We ran B3PW91 on WMoSTe3 [P3m1] (+1.2% strain applied along the [1-100] axis) (remark: doubtful: the step to a band edge, which was taken from another method's bands, may not hold here) and found that its calculated band gap is 0.9 eV.
We ran r2SCAN+D3(BJ) on TaTiS3Te [P3m1] (external pressure of 0.5 GPa) and found that its calculated band gap is 0.0 eV.
When MgCdZnTe3 [P3m1] is calculated with LDA, the calculated band gap is 1.0 eV.
When TiSn2S3Se3 [P3m1] (under biaxial strain of -0.8% in the (0001) plane) is calculated with LDA, the calculated band gap is 0.0 eV.
When an ultrathin sheet of WSSe is calculated with HSE06, the calculated band gap is 2.1 eV.
We ran PBEsol on LaBi2 [Cmce] ((010)-plane biaxial strain: +2%, cell clamped out of plane) and found that its calculated band gap is 0.0 eV.
We ran WC on an ultrathin sheet of tungsten(IV) sulfide (uniaxially strained by +4.5% along a shortest lattice vector) and found that its calculated band gap is 1.5 eV.
We ran PBE+D3(BJ) on AlGaNP [Pm] (+0.75% [001]/[100] shear strain) and found that its calculated band gap is 0.0 eV.
We ran LDA on TeMoO6 [P4/mmm] (external pressure of 2.5 GPa) and found that its calculated band gap is 0.0 eV.
When Sn2Cd2SeTe3 [Pmm2] (+2.4% uniaxial strain along [001]) is calculated with RPBE, the calculated band gap is 0.0 eV.
When ZnTe [F-43m] is calculated with GW (G0W0 from PBE), the calculated band gap is 1.9 eV. Experimentally, it has a band gap of 2.39 eV (2 K).
When Ga3AlP3Sb [P3m1] (under biaxial strain of -1.5% in the (10-10) plane) is calculated with LDA, the calculated band gap is 0.0 eV.
We ran PBE0 on tungsten(VI) sulfide [P4/ncc] and found that its calculated band gap is 2.4 eV.
When MgCd4Te5 [Imm2] (+3.6% biaxial strain in the (010) plane) is calculated with HSE06@PBE, the calculated band gap is 1.2 eV.
When tetragonal rutile tin(IV) oxide (under biaxial strain of -2% in the (001) plane) is calculated with GW (G0W0 from PBE), the calculated band gap is 2.0 eV. Measurements on unstrained SnO2 (P42/mnm) find a band gap of 3.5 eV (approximate).
When HfTiMo2 [P2/m] (at 6 GPa) is calculated with PBEsol, the calculated band gap is 0.0 eV.